Simulation summary

1. calcite-type MgCO₃: DFT-HSE06 calculated smallest direct gap 7.77 eV
2. tetragonal CaC₂ (I4/mmm): rev-vdW-DF2 calculated smallest direct gap 2.31 eV
3. ZnAl₂O₄ spinel (Fd-3m), based on the r2SCAN crystal structure: G₀W₀@PBE calculated smallest direct gap 6.85 eV
4. Na2ZnGe2S6 (Cc): DFT-PBEsol calculated smallest direct gap 2.22 eV; vs experimental value: band gap 3.25 eV
5. galena (PbS) (Fm-3m), on the r2SCAN+rVV10 structure: QSGW calculated smallest direct gap 1.07 eV; vs experimental value: smallest direct gap 0.41 eV (rocksalt, 300 K, direct)
6. TlCl (Pm-3m): MS2 calculated smallest direct gap 2.22 eV; vs experimental value: smallest direct gap 3.41 eV (CsCl structure, 4.2 K, X6+ to X6-)
7. Ba5Ta4O15 (P-3m1), on the r2SCAN structure: G₀W₀@HSE06 calculated smallest direct gap 5.40 eV
8. SrAl2O4 (P21): SCAN calculated smallest direct gap 4.91 eV; vs experimental value: optical gap 6.5 eV (onset of fundamental absorption in VUV spectra)
9. orthorhombic YbCl₂ (Pbca): HSE06, corrected for spin-orbit coupling calculated smallest direct gap 2.77 eV
10. monoclinic CuP₂ (P2₁/c): revTPSS calculated smallest direct gap 0.84 eV
11. Cs3Bi2I6Cl3 (P-3m1), on the r2SCAN+rVV10 structure: G₀W₀@r2SCAN calculated smallest direct gap 3.55 eV; vs experimental value: band gap 2.07 eV
12. LaSbS2Br2 (P21/c): optB88-vdW calculated smallest direct gap 2.09 eV
13. monoclinic InSb₂Se₄Br (C2/m): DFT (LDA) calculated smallest direct gap 0.96 eV; vs experimental value: band gap 1.35 eV (UV-vis diffuse reflectance)
14. wolframite InTaO₄ (P2/c), based on the r2SCAN crystal structure: an optimally tuned hybrid with spin-orbit coupling calculated smallest direct gap 6.07 eV
15. trigonal Te (P3121): SCAN calculated smallest direct gap 0.18 eV; vs experimental value: band gap 0.32 eV (trigonal, quoted from earlier literature)
16. monoclinic Bi₂Mo₂O₉ (P2₁/c): HSE06, corrected for spin-orbit coupling calculated smallest direct gap 3.72 eV; vs experimental value: optical gap 2.7 eV (direct transition assumed, diffuse reflectance Tauc plot)
17. orthorhombic BiO(IO₃) (Pca2₁), based on the r²SCAN-rVV10 crystal structure: G₀W₀@PBE calculated smallest direct gap 3.92 eV
18. rhombohedral AsI₃ (R-3): DFT-PBE (remark: it relaxed far from the starting structure) calculated smallest direct gap 2.29 eV
19. Ruddlesden-Popper Ba₂ZrS₄, based on the r²SCAN-rVV10 crystal structure: r2SCANh calculated smallest direct gap 1.58 eV
20. monoclinic Na₂In₂SiS₆ (Cc), based on the r2SCAN crystal structure: CAM-B3LYP calculated smallest direct gap 6.20 eV; vs experimental value: band gap 3.27 eV (monoclinic)
21. α-SbO₂: DFT-HSE06 calculated smallest direct gap 3.36 eV; vs experimental value: band gap 3.26 eV (powder, UV-vis absorption at room temperature)
22. NaLiHSiB3O8 (P21/c): rev-vdW-DF2 calculated smallest direct gap 5.26 eV
23. TlSe-type TlInSe₂, based on the r²SCAN-rVV10 crystal structure: QSGW calculated smallest direct gap 1.90 eV; vs experimental value: smallest direct gap 1.36 eV (TlSe type, single crystal, forbidden direct transition, extrapolated to zero pressure, optical absorption)
24. monoclinic Na₂CdSnS₄ (C2): r2SCAN0 calculated smallest direct gap 4.04 eV
25. beta-Ga2Se3 (Cc), on the r2SCAN structure: DD-r2SCANH with spin-orbit coupling calculated smallest direct gap 2.37 eV; vs experimental value: band gap 1.98 eV (β, 300 K, electrical)
26. wakefieldite (YVO₄): HSE06+D3 calculated smallest direct gap 4.61 eV; vs experimental value: band gap 3.8 eV (zircon, single crystal, optical absorption and reflectance)
27. Sr2PbO4-type Cd₂SnO₄, based on the r2SCAN crystal structure: HISS calculated smallest direct gap 3.05 eV
28. mullite-type BiMn₂O₅: r2SCAN+U calculated smallest direct gap 1.68 eV; vs experimental value: band gap 1.2 eV (approximate value)
29. monoclinic Zn₂MoO₄(SeO₃) (P2₁), based on the r2SCAN crystal structure: LC-ωPBE calculated smallest direct gap 10.78 eV
30. cotunnite (PbCl₂), based on the r²SCAN-rVV10 crystal structure: HSE06 with spin-orbit coupling calculated smallest direct gap 4.30 eV; vs experimental value: band gap 4.86 eV (orthorhombic, 5 K, from n=1 and n=2 excitons, assumed hydrogenic, exciton series)
31. B-type Sm₂O₃, based on the r2SCAN crystal structure: PBE0 (remark: 4f levels left out) calculated smallest direct gap 6.16 eV; vs experimental value: Sm2O3 (B-form, C2/m): optical gap 5.04 eV (film, 298 K, UV absorption edge)
32. double perovskite Ba₂MgWO₆, based on the r2SCAN crystal structure: r2SCAN0 calculated smallest direct gap 5.42 eV